monoclinic lithium platinum oxide (Li$_2$PtO$_3$) (C2/m) | HSE06 | calculated lowest direct bandgap: 3.81 eV [observed: band gap 2.3 eV (UV-visible reflectance)]
Sr2MgTeO6 (I4/m) | HSE06 | calculated lowest direct bandgap: 4.72 eV | density ρ: 5.66 g/cm3 | formation energy with respect to competing phases: -51 meV/atom
hexagonal Ti-Ga compound Ti$_2$Ga (P6$_3$/mmc) | r²SCAN+rVV10 | volume per atom: 16 Å3/atom [observed: volume 16.15 Å³/atom (diffraction)]
TlBa2TeO6 (C2/m) | r2SCAN | magnetic moment per atom: 0.0 μ_B/atom